Simulation summary

Crystal	Space group	Theory	Remark	Result	measured
AuSnBi	F-43m	r²SCAN	-	density 10.68 g/cm³; energy above competing phases 107 meV/atom; cohesive energy 2.97 eV/atom; states at Fermi level 0.39 per eV per atom	-
CdZnGe2O6	R3	HSE	-	theoretical least direct gap 3.94 eV	-
TlIF4	I4/mcm	HSE	-	static permittivity 13.4	-
δ-ammonium bromide	-	r²SCAN+D4	-	volume 10.7 Å³ per atom	volume = 10.67 Å³/atom (diffraction)
La3SiBr3	Pm-3m	phonons alone in r²SCAN, at 300 K	-	mean free path of electrons at 300 K in r2SCAN 6.5 nm	-
LiOH	P4/nmm	HSE	-	theoretical least direct gap 6.11 eV	-
Nb2O4IBr	Pm	rev-vdW-DF2	-	energy of formation -2.18 eV per atom	-
AlTe6I3	R-3c	r²SCAN+D4	-	holes' least distance to the next band, among the states near their edge 0.01 eV; hole mass in the lightest direction 0.48 mₑ; hole mass in the heaviest direction 1.44 mₑ; holes' distance to the next band at their edge 0.11 eV; distance from the electrons' edge to the other spin's 0.00 eV; mean mass of the heavier carrier 0.86 mₑ	-
Ag2SrSiSe4	I222	r²SCAN+rVV10	-	energy of formation -0.86 eV per atom	-
Zr2BN	Cmcm	r²SCAN+rVV10, fully quasi-harmonic	-	mean linear thermal expansion at 300 K in the full quasi-harmonic approximation by r2SCAN 5.7 10⁻⁶/K	-
Na4Te3	R-3m	r²SCAN+rVV10 with independent particles and HSE06's gap, where absorption reaches 1 per μm	by direct transitions alone, 0.53 eV above the indirect gap	photon energy at which absorption reaches 1 per μm 1.94 eV	-
PtTl2	I4/mcm	r²SCAN	-	logarithmic mean energy of the phonons that couple in r2SCAN 5.5 meV; London penetration depth without defects in r2SCAN 53 nm; coherence length without defects in r2SCAN 255 nm; spread of the superconducting gap over the Fermi surface in r2SCAN 32 %; product of λ and the phonons' mean square energy in r2SCAN 34 meV²	-